r2SCAN run on Cs2NaBiCl6 [Fm-3m] finished: computed energy gap = 4.19 eV; vs experiment: optical gap = 3.42 eV (UV-vis absorption)
HSE06+D3 run on vulcanite CuTe [Pmmn] finished: formation energy from the elements = -0.10 eV per atom; vs experiment: formation enthalpy = -23.5 kJ/mol (give or take 0.016, at 298 K, from the electromotive force of cells)
HSEsol run on covellite CuS [P63/mmc] finished: unit cell dimension a = 3.760 angstrom, unit-cell edge length c = 16.188 angstrom; vs experiment: a = 3.8 Å
PBE run on Cs5P5Se12 [P-4] finished: V/N = 36.3 Å^3/atom; vs experiment: volume = 33.46 Å³/atom (292 K, diffraction)